At the hybrid DFT (HSE06) level, rhombohedral AlBiO3 [R3c] (+0.8% isotropic strain within the (11-20) plane) shows a calculated energy gap of 4.16 eV.
At the hybrid DFT (HSE06) level, cubic GaPtFeMn [F-43m] shows a calculated energy gap of 0.00 eV.
According to rSCAN, CSi3 [P-6m2] (+2.25% biaxial strain in the (0001) plane, other dimensions held) has a calculated energy gap of 0.00 eV.
At the revM06 level, chalcopyrite copper indium telluride (-0.5% isotropic strain within the (110) plane) shows a calculated energy gap of 2.51 eV. As measured, unstrained CuInTe2 (I-42d) has a band gap of 0.95 eV.
According to hybrid DFT (HSE06), cubic AgTa3 [Pm-3n] has a calculated energy gap of 0.00 eV.
According to B3PW91, ScAg3As2O8 [C2/m] (+2% uniaxial strain along [010]) has a calculated energy gap of 2.92 eV.
At the DFT (r2SCAN) level, tetragonal Mn2BaNAs [I4mm] shows a calculated energy gap of 0.00 eV.
According to GW (G0W0 from PBEsol), trigonal SnHf2S2Se4 [P3m1] has a calculated energy gap of 1.06 eV.